## Ru2WSi (Fm-3m), no spin
r2SCAN results
volume: 13.8 Å^3/atom

## rubidium hexaboride (Pm-3m)
r2SCAN results
density ρ: 3.23 g/cm3
energy relative to the most stable decomposition products: -9 meV atom⁻¹
cohesive energy E_c: 5.42 eV/atom
D(E_F): 0.19 per eV per atom

## RbZn2(BO3)Cl2 (R32)
HSE06 results
calculated smallest direct gap: 6.00 eV

## Tl3InCl6 (P312)
HSEsol results
magnetization M: 0.00 μB per atom

## potassium tetrafluoroiodate (C2/m)
PBE0 results
calculated smallest direct gap: 4.94 eV
density ρ: 3.15 g/cm3
energy relative to the most stable decomposition products: 24 meV atom⁻¹

## RbBaPdS7 (Cm)
HSE06 results
calculated band gap: 1.91 eV

## Gd2RhIr (Fm-3m)
r2SCAN results
shear modulus: 39.9 GPa
elastic modulus: 108 GPa

## ZnMn2F6 (Pbcn)
r2SCAN results
volume: 12.3 Å^3/atom

## Ti5Os3Cu4 (P4/mmm)
PBE results
magnetization M: 0.00 μB per atom

## Li2PbYbF6 (Fm-3m)
HSE06 results
formation energy per atom: -3.02 eV/atom

## Li6Tc4O17 (R-3)
r2SCAN results
density ρ: 2.86 g/cm3
energy relative to the most stable decomposition products: 67 meV atom⁻¹
cohesive energy E_c: 4.83 eV/atom

## KLaNb2O7 (Amm2)
r2SCAN results
calculated smallest direct gap: 2.29 eV

## Zr2Co11 (R-3m)
PBE results
density ρ: 8.33 g/cm3
energy relative to the most stable decomposition products: 145 meV atom⁻¹
cohesive energy E_c: 5.23 eV/atom
D(E_F): 1.44 per eV per atom

## BaAgP (I41md)
r²SCAN+rVV10 results
compression modulus: 59 GPa

## KCu(CO3)F (Pmc21), bands: r2scan
constrained RPA (on r²SCAN's bands without spin) results
U_cRPA (frontier d bands): 2.9 eV
cRPA U/W ratio of the frontier d bands: 1.72
ratio of the intersite electron-transfer energy cost to the hopping-induced orbital broadening: 1.70

## SrRhPt2Si2 (Cmmm)
r2SCAN results
density ρ: 10.27 g/cm3
energy relative to the most stable decomposition products: 12 meV atom⁻¹
cohesive energy E_c: 5.59 eV/atom
D(E_F): 0.44 per eV per atom

## CsMnCrSe2 (Cccm)
r2SCAN results
maximum atomic magnetic moment μ_max: 4.04 μ_B
J_s: 0.00 T
energy by which FM order is favored over the best competing order: -492 meV per magnetic atom

## Li3CaSiN3 (P-1)
r2SCAN results
magnetization M: 0.00 μB per atom

## Cr2B3O8 (I212121)
r²SCAN+U results
calculated band gap: 0.30 eV

## Rb3Pt4Tl2In (Cmmm)
r2SCAN results
volume: 29.3 Å^3/atom

## K3AgCl6 (P21/c)
HSEsol results
volume: 28.9 Å^3/atom

## PTeO4F (P4/n)
r²SCAN+rVV10 results
volume: 13.7 Å^3/atom

## yttrium(III) bromide (R-3)
r²SCAN+D4 results
formation energy per atom: -2.15 eV/atom
measured: formation enthalpy -845.6 kJ/mol (298 K, solution calorimetry in 4 N HX)

## InTiCl3 (Pnma)
r²SCAN+rVV10 results
magnetization M: 0.00 μB per atom